Formula	Space group	System	Method	Remark	Result	measured
LiZnSb (lithium zinc antimonide)	#36	neutral interstitial Zn, 24-atom host supercell, chemical potentials taken from the elemental phases	PBE	doubtful: it includes the strain energy of another functional's geometry	defect formation energy 2.1 eV	-
ordered Hf<sub>0.5</sub>Zr<sub>0.5</sub>SiO<sub>4</sub>	#119	-	r2SCAN	-	energy of formation -3.4 eV/atom	-
Ga (elemental gallium)	-	(0001) surface slab, ≈12 Å thick, Ga → Al substitution at the outermost Ga sites	PBEsol	-	work function 4.4 eV	-
Fe<sub>5</sub>Ni	#65	(100) face, thickness t = 8.1 Å	PBE	-	surface energy 2.2 J/m2	-
orthorhombic magnesium silicon nitride	-	(100) face, thickness t = 5.3 Å	HSE06@PBE	-	calculated smallest direct gap 3.521 eV	MgSiN2 (Pna21): smallest direct gap = 6.35 eV (film, optical transmittance)
MnFe<sub>2</sub>Co<sub>3</sub>P<sub>3</sub>	#38	-	PBEsol	-	density 7.584 g/cm³; mean distance to the nearest neighbour 2.198 Å; lattice constant a 3.407 Å; lattice constant b 9.883 Å; lattice constant c 5.676 Å; mean distance from Mn to its 11 nearest neighbours 2.527 Å	-
ordered InAs<sub>0.6</sub>Sb<sub>0.4</sub>	#8	neutral In vacancy (site 1 of 5), 30-atom supercell	PBEsol	-	mean outward shift of the defect site's first shell of neighbours -0.656 Å; largest shift of a host atom 2.314 Å	-
alpha-quartz germanium oxide	#154	(0001) face, thickness t = 9.5 Å	PBEsol	-	electron affinity 5.4 eV	-